First-principles data

| crystal | symmetry | theory | cell volume per atom [Å^3/atom] | measured |
|---|---|---|---|---|
| 1T-TiSe$_2$ | - | PBE0 | 24.4 | volume = 21.80 Å³/atom (diffraction) |
| YCu | Pm-3m | PBE+D3 | 20.1 | - |
| FeGa3 | P42/mnm | r²SCAN-L | 15.8 | volume = 16.12 Å³/atom (diffraction) |
| Sc5Si3 | P63/mcm | HSEsol | 19.1 | - |
| Sm$_4$GaSbS$_9$ | Aea2 | r²SCANh | 23.0 | volume = 22.52 Å³/atom (293 K, diffraction) |
| layered LiVO2 | R-3m | DFT-PBE | 8.8 | - |
| KBaB5O9 | P21/c | r²SCAN+D4 | 12.3 | volume = 12.29 Å³/atom (296 K, diffraction) |
| ZrSnS$_3$ | Pnma | rev-vdW-DF2 | 23.8 | volume = 23.63 Å³/atom (295 K, diffraction) |
| MnBr$_2$ | P$\bar{3}$m1 | PBE0 | 31.3 | - |
| BaCuB$_2$O$_5$ | C2 | revPBE+D3 | 13.3 | volume = 13.04 Å³/atom (diffraction) |
| vacancy-ordered double perovskite Cs$_2$TeBr$_6$ | - | optB86b-vdW | 35.8 | volume = 35.85 Å³/atom (diffraction) |
| Pb$_3$(B$_3$O$_7$)(NO$_3$) | Pnma | DFT-PBE | 14.6 | volume = 13.46 Å³/atom (293 K, diffraction) |
| double perovskite Ca$_2$AlNbO$_6$ | - | DFT-r2SCAN | 11.1 | - |
| skutterudite LaRu$_4$Sb$_{12}$ | - | RPBE | 24.9 | - |
| orthorhombic Cr$_3$C$_2$ | - | optB86b-vdW | 8.7 | volume = 8.98 Å³/atom (diffraction) |
| phenakite-type Li$_2$MoO$_4$ | - | rVV10 | 13.6 | volume = 13.49 Å³/atom (150 K, diffraction) |
| Sr-åkermanite (Sr$_2$MgSi$_2$O$_7$) | P$\bar{4}$2$_1$m | DFT-r2SCAN | 13.8 | volume = 13.81 Å³/atom (293 K, diffraction) |
| grossite (CaAl$_4$O$_7$) | - | HSE06+D3 | 12.2 | volume = 12.32 Å³/atom (diffraction) |
| KNbO$_3$ | Pm$\bar{3}$m | DFT-PBEsol | 12.7 | KNbO3 (P4mm): volume = 12.98 Å³/atom (diffraction) |
| Sc2Al | P63/mmc | revTPSS | 20.9 | - |
| B1 RbH | - | PBE+D3 | 26.2 | volume = 27.50 Å³/atom (diffraction) |
| ZnTe | - | r²SCAN+rVV10 | 28.1 | volume = 28.22 Å³/atom (diffraction) |
| spinel CdCr2S4 | Fd-3m | PBE0 | 19.4 | volume = 19.05 Å³/atom (diffraction) |
| KGaSnSe$_4$ | I222 | DFT-r2SCAN | 31.9 | - |